DFT results

formula & space group & system & theory & remark & result & observed \\
\hline
trigonal CuCrSeTe & P3m1 & - & DFT (PBEsol) & - & DOS within ~0.2 eV of EF 0.269 states/eV per atom; average Fermi velocity 3.369 10⁵ m/s; DOS spin polarization near EF 66.45 %; highest spin magnetic moment among all atomic sites 2.928 Bohr magnetons & - \\
tetragonal zirconia & P4₂/nmc & -1% strain applied along the [110] axis & HSE06@PBE & - & theoretical E_gap 6.10 eV & unstrained ZrO2 (tetragonal, P42/nmc): band gap 5.8 eV \\
tetragonal NbGaPb₂O₆ & P4/mmm & - & MACE-MPA-0 (machine-learned potential) & without LO-TO splitting & top zone-centre optical mode 672 cm⁻¹ & - \\
tetragonal ZrGeTe & P4/nmm & - & r2SCAN meta-GGA & - & volume per atom 23.8 A^3/atom & volume 21.42 Å³/atom (diffraction) \\
orthorhombic Hf₂SrSnO₆ & Amm2 & - & HSE06@PBE & - & theoretical E_gap 4.50 eV & - \\
HfTi3Si3Ge & Pm & - & optB86b-vdW & - & DOS within ~0.2 eV of EF 0.287 states/eV per atom & - \\
Tl₂ClI & - & sheet, biaxial strain ε∥ = +6% & DFT-LDA & - & lowest zone-center optical phonon frequency (negative if imaginary) -57.19 cm⁻¹ & - \\
Mg3ZnO4 & P-6m2 & - & HSE06@PBE & - & theoretical E_gap 4.15 eV & - \\
tetragonal Nb₃Zr₂C₂N₃ & I4mm & biaxial ε∥ = -1.5%, (100) plane & PET-MAD-S 1.6 (machine-learned potential) & - & volume per atom 11.4 A^3/atom & - \\
trigonal CuCoSbP & P3m1 & biaxial ε∥ = +2%, (112̄0) plane & r2SCAN meta-GGA & - & DOS within ~0.2 eV of EF 0.491 states/eV per atom; average Fermi velocity 5.346 10⁵ m/s; E(ε) − E(0) 5.888 meV atom⁻¹; average in-plane normal stress (+ tensile, − compressive) 2.949 GPa & - \\
monoclinic GeSiN₂O & Cc & +2% uniaxial deformation along [010], cell otherwise fixed & GLLB-SC & - & harmonic mean of the directional hole effective masses 4.474 m_e & - \\
cubic NbTaRb₂O₆ & Fm3̄m & - & DFT (PBE) & - & lowest zone-center optical phonon frequency (negative if imaginary) -220.6 cm⁻¹ & - \\
antiperovskite ZnCNi₃ & - & keeping the MgCNi₃ lattice & r2SCAN meta-GGA & - & magnetization M 0.06 μB per atom & - \\
rhombohedral Sn₂CdCaLi₄ & R3̄m & keeping the Li₄CaCdGe₂ lattice & r2SCAN+rVV10 & - & theoretical E_gap 0.00 eV & - \\
rhombohedral Pb₃BiRb₂ & R3̄m & keeping the K₂BiPb₃ lattice & r2SCAN+rVV10 & doubtful & DOS within ~0.2 eV of EF 0.482 states/eV per atom & - \\
trigonal Hf₂VS₃Se₃ & P3m1 & - & PBE+D3(BJ) & doubtful & DOS within ~0.2 eV of EF 0.217 states/eV per atom; DOS spin polarization near EF 67.28 %; highest spin magnetic moment among all atomic sites 1.149 Bohr magnetons & - \\
rhombohedral Zr₃O & R3̄c & - & DFT (PBEsol) & - & volume per atom 17.4 A^3/atom & volume 17.83 Å³/atom (diffraction) \\
YFeO3 & R-3c & - & CHGNet 0.3.0 (machine-learned potential) & - & volume per atom 11.7 A^3/atom & YFeO3 (Pnma): volume 11.19 Å³/atom (diffraction) \\
h-boron nitride & P6₃/mmc & biaxial ε∥ = -1%, (0001) plane & non-SCC DFTB+LJ (tight binding) & - & CBM effective mass 0.55 m_e & - \\
AlN & P63/mmc & +1.5% uniaxial strain along [11-20], other dimensions held & DFT (PBEsol) & - & lowest zone-center optical phonon frequency (negative if imaginary) 169.4 cm⁻¹ & - \\
Li2AsCl & P-6m2 & at 2 GPa & DFT (PBEsol) & - & unit-cell parameter a 3.723 Å; unit-cell parameter c 11.46 Å; density ρ 3.001 g/cm³; mean NN distance 2.482 Å; distance from arsenic to the closest atom in its first coordination shell 2.277 Å; maximum distance from As to its first-shell neighbors 2.701 Å & - \\
rhombohedral PbAl₂BaO₆ & R32 & - & DFT (PBE) & doubtful & mean distance d_avg of the 3 nearest atoms from the Pb site 2.214 Å & - \\
hexagonal VTa₄N₅ & P6̄m2 & - & DFT (PBE) & - & DOS within ~0.2 eV of EF 0.065 states/eV per atom & - \\
tetragonal AlInCu₂Se₄ & I4̄ & +3% strain applied along the [100] axis & DFT (PBEsol) & - & E(ε) − E(0) 2.822 meV atom⁻¹; tension-positive uniaxial stress 1.391 GPa & - \\
rhombohedral SnPbLa₂O₆ & R3̄ & - & MACE-MPA-0+D3(BJ) (machine-learned potential) & - & bulk modulus B0 83 GPa & - \\
orthorhombic SbScS₂Te & Imm2 & - & DFT (PBEsol) & - & CBM effective mass 0.64 m_e & - \\
tetragonal InBaP & I4₁md & at 3 GPa & DFT-LDA & - & theoretical E_gap 0.00 eV & - \\
trigonal lanthanum lutetium oxide & P3m1 & - & WC & doubtful & harmonic mean of the directional hole effective masses 1.149 m_e & - \\
Hg2SSe & P3m1 & -1.2% biaxial strain in the (0001) plane & DFT (PBE) & - & theoretical E_gap 0.00 eV & - \\
MgS2 & R-3m & +4.5% shear strain between [0001] and [1-100] & DFT (PBEsol) & without LO-TO splitting & top zone-centre optical mode 508 cm⁻¹ & - \\
monoclinic Mo₃W₅ & P2 & - & DFT (PBEsol) & - & DOS within ~0.2 eV of EF 0.507 states/eV per atom & - \\
Sn₂ZrHfSe₈ & - & sheet, biaxial strain ε∥ = -1.5% & rSCAN & doubtful & DOS within ~0.2 eV of EF 0.144 states/eV per atom & - \\